SrTe (P63/mmc, #194), under 1.5 GPa pressure by DD-r²SCANH -> calculated smallest direct gap 3.420 eV; vs experiment: SrTe (Fm-3m) at ambient pressure: smallest direct gap 3.6 eV (optical spectroscopy)
Ni6SiSb (P4/mmm, #123) by r²SCAN+rVV10 -> volume 11 Å³/atom
MgAu2SiSe4 (I-42m, #121) by HISS+SOC -> calculated smallest direct gap 1.213 eV, hole mass (harmonic mean over directions) 0.292 m_e
CaLaPd2As2 (P-3m1) by vdW-DF-cx -> energy of formation -1.1 eV/atom
rutile SnO2, under 15 GPa pressure by DFT-PBEsol -> lowest optical phonon at the zone centre (negative if imaginary) -54.40 cm⁻¹
RbSnSe2F (P21/m, #11) by LAK -> calculated band gap 1.7 eV
InP (P42/mnm, #136) by DFT (LDA) (remark: without LO-TO splitting) -> top optical phonon 353 cm-1; vs experiment: InP (zinc blende (B3), F-43m): highest zone-centre phonon 306.9 cm⁻¹ (confocal micro-Raman)
B2 IrAl (Pm-3m, #221), ε_[001] = -1.5%, uniaxial by DFT (r2SCAN) -> volume 13 Å³/atom
Cd2Al3InO8 (R-3m, #166) by hybrid DFT (HSE06) -> bulk modulus 177 GPa
B6NP5 (Pmm2, #25) by DFT-PBEsol -> volume 11 Å³/atom
Nb2Ta (C2/m, #12), ε_[100] = +0.5%, uniaxial by DFT (r2SCAN) -> lowest optical phonon at the zone centre (negative if imaginary) 146.1 cm⁻¹
Cd2Zn2S3Se (Cmm2, #35) by DFT (LDA) -> lowest optical phonon at the zone centre (negative if imaginary) 52.84 cm⁻¹
AlB2-type ScB2 (P6/mmm, #191), (0001) plane strained biaxially by +0.8% by DFT-PBEsol -> density of states within about 0.2 eV of the Fermi level 0.305 states/eV per atom, mean Fermi velocity 6.070 10⁵ m/s, energy relative to the unstrained cell 2.034 meV/atom, mean in-plane stress, positive in tension 4.190 GPa
Cu2HfAs2 (P-3m1, #164) by WC -> volume 17 Å³/atom
WAl5 (R32, #155), ε_[1-100] = +3.6%, uniaxial by HISS -> lowest optical phonon at the zone centre (negative if imaginary) 151.3 cm⁻¹
B2AsN (P-4m2), +1.5% biaxial strain in the (001) plane by rev-vdW-DF2 (remark: without LO-TO splitting) -> top optical phonon 822 cm-1
Ba2BiTaO6 (C2/m, #12) by DFT-PBEsol -> mean electronic relative permittivity 5.680, long-wavelength refractive index (mean over directions) 2.383
BaAg2Cl8 (I422, #97) by DFT-PBEsol (remark: doubtful) -> mean electronic relative permittivity 5.003, long-wavelength refractive index (mean over directions) 2.237
RbBa2TaO5 (Immm, #71), (010) plane strained biaxially by -1.6% by hybrid DFT (HSE06) -> calculated smallest direct gap 4.968 eV
Sn2Si8GeC (Cm) by DFT (r2SCAN) -> density 3.665 g/cm³, mean distance to the nearest neighbour 2.258 Å, lattice constant a 20.15 Å, lattice constant b 3.873 Å, lattice constant c 6.738 Å, β of the conventional cell 109.5 °
TaIr3 (P63/mmc, #194) by DFT (r2SCAN) -> resistivity from phonons at 300 K (in the basal plane) 10.65 μΩ cm, resistivity from phonons at 300 K (along c) 7.658 μΩ cm, electron-phonon coupling constant λ 0.219, electrons' mean free path at 300 K 17.16 nm
MgPb2As2 (C2/m) by hybrid DFT (HSE06) -> density of states within about 0.4 eV of the Fermi level 0.164 states/eV per atom
PbGe2Si5 (Pmm2, #25) by r²SCAN+SOC -> energy of formation 0.2 eV/atom
Sr4Zr3PbO12 (Im-3m, #229) by hybrid DFT (HSE06) (remark: doubtful) -> hole mass (harmonic mean over directions) 1.243 m_e